When MgBeO2 (P3m1, trigonal) ([1-100] axis strained uniaxially by +1%) is calculated with DFT (PBEsol), the atomic volume is 9.5 A^3/atom.

When zinc-blende CdS (F-43m) is calculated with GW (G0W0@PBE), the calculated lowest direct bandgap is 1.929 eV. Experiment gives CdS (F-43m) a band gap of 2.41 eV (cubic).

When a sheet of InGaSe2 (uniaxially strained by +1% along a shortest lattice vector) is calculated with DFT (PBEsol), the minimum optical phonon frequency ω_min at the Γ point (imaginary modes negative) is 44.31 cm^-1.

We ran DFT (PBEsol) on MgScTe2I (I-4m2, tetragonal) and found that its calculated lowest direct bandgap is 0.818 eV.

We ran r2SCAN meta-GGA on AuIn4 (Ccce, orthorhombic) (-2% biaxial strain parallel to (010)) and found that its distance from Au to its farthest first-shell neighbor is 2.855 Å and its strain component in the direction normal to (010) is 2.756 %.

We ran SevenNet-l3i5 (machine-learned potential) on PbSrCrBiSe6 (F-43m, cubic) (remark: without LO-TO splitting) and found that its highest-frequency Γ mode without LO–TO splitting is 225 cm^-1.

When YF3 (Pm-3m) (started as R32) is calculated with HSE06 hybrid DFT, the calculated electronic band gap is 9.27 eV.

When a sheet of CoCrS2Br2 (isotropic in-plane strain of -0.8%) is calculated with DFT (PBEsol), the density of states within about 0.2 eV of the Fermi energy is 0.216 states/eV per atom, the spin polarization near the Fermi level is 29.83 %, the maximum atom-resolved spin moment is 2.736 μB, the strain energy is 1.295 meV atom⁻¹ and the avg. in-plane σ_2D (tension > 0) is -0.959 N/m.

We ran GLLB-SC on Cd2SnMgO4 (Pmm2, orthorhombic) (-1.6% biaxial strain parallel to (001)) and found that its calculated electronic band gap is 1.72 eV.

We ran revPBE on trigonal tellurium (P3221, trigonal) (remark: doubtful: the differences between the cells may be largely numerical noise or rounding; without LO-TO splitting) and found that its highest-frequency Γ mode without LO–TO splitting is 137 cm^-1. As measured, it has a highest zone-centre phonon of 144 cm⁻¹ (crystalline tellurium (helical chains), Raman spectroscopy).

When Nb5Ti3N8 (P2/m, monoclinic) ([010] axis strained uniaxially by -3%) is calculated with DFT (PBEsol), the atomic volume is 9.9 A^3/atom.

When Li2V3NbO8 (R-3m, rhombohedral) is calculated with revPBE (remark: doubtful: it includes the strain energy of another functional's geometry), the ΔH_f is -2.31 eV atom⁻¹.

When Ta2NbMoP4 (Pm, monoclinic) is calculated with DFT (PBE), the calculated density is 8.817 g/cm^3, the mean NN distance is 2.481 Å, the unit-cell edge length a is 5.947 Å, the cell parameter along the b axis is 3.346 Å, the cell parameter along the c axis is 6.385 Å and the angle β between the conventional lattice vectors a and c is 90.16 degrees.

We ran revTPSS on Mo3ReS7Te (Cm, monoclinic) (+1.5% biaxial strain parallel to (100)) and found that its density of states within about 0.4 eV of the Fermi energy is 0.245 states/eV per atom.

We ran DFT (PBEsol) on Ga4NAs2Sb (Pmm2, orthorhombic) and found that its ΔH_f is -0.15 eV atom⁻¹.

When InGaAl2N4 (P-42m, tetragonal) is calculated with rVV10, the atomic volume is 12.3 A^3/atom.

We ran r2SCAN meta-GGA on TaRuIrCo (Pmmm, orthorhombic) and found that its distance from Ru to its farthest first-shell neighbor is 2.707 Å.

We ran MACE-MPA-0 (machine-learned potential) on YSiGeNbS8 (I-4m2) (-1% biaxial strain in the (001) plane) and found that its strain energy is 1.164 meV atom⁻¹ and its mean in-plane stress σ_∥ (positive = tensile) is -0.856 GPa.

When Al2NP (P-4m2, tetragonal) (+1.6% biaxial strain parallel to (110)) is calculated with PET-OMAD-S (machine-learned potential), the minimum optical phonon frequency ω_min at the Γ point (imaginary modes negative) is 210.1 cm^-1.

When CaSrTi2O6 (Pmm2) is calculated with optB86b-vdW, the calculated electronic band gap is 2.02 eV.

When NaLiMn3O6 (C2) is calculated with PBE+U, the maximum atom-resolved spin moment is 3.804 μB.

We ran rev-vdW-DF2 on a sheet of Ti2SSe3 (on the lattice of Sn2SSe3) and found that its ionization energy is 6.11 eV.

When Zr3NbN4 (P4/mmm, tetragonal) is calculated with r2SCAN meta-GGA, the unit-cell edge length a is 3.212 Å, the cell parameter along the c axis is 9.103 Å, the calculated density is 7.471 g/cm^3 and the mean NN distance is 2.246 Å.

When Mn2PCl (P4mm, tetragonal) is calculated with TPSS, the net magnetic moment μ is 0.00 Bohr magnetons per atom.

We ran HSE06@PBE on a sheet of Hf2Pt2Se3S5 (isotropic in-plane strain of +0.75%) and found that its calculated electronic band gap is 1.67 eV.

We ran PBE+D3(BJ) on ZrWSe2S2 (P3m1, trigonal) and found that its ΔH_f is -0.96 eV atom⁻¹.

When pre-perovskite lead titanate (I4/m, tetragonal) (-0.75% biaxial strain parallel to (110)) is calculated with DFT (PBE), the calculated lowest direct bandgap is 2.457 eV.

We ran DFT (PBEsol) on SnHfO4 (Pmn21) and found that its ΔH_f is -2.70 eV atom⁻¹.

We ran r2SCAN meta-GGA on NiCO3 (R-3c) (+2% uniaxial strain along [11-20]) and found that its net magnetic moment μ is 0.00 Bohr magnetons per atom.

When Y3Sc2InN6 (Cm) is calculated with SevenNet-0 (machine-learned potential), the atomic volume is 13.4 A^3/atom.

We ran HSE06@PBE on antifluorite lithium sulfide (+2% biaxial strain parallel to (001)) and found that its calculated electronic band gap is 4.18 eV.

When Ni3Cu3Sn2 (R3m, rhombohedral) (P = 1.5 GPa) is calculated with DFT (PBEsol), the atomic volume is 13.0 A^3/atom.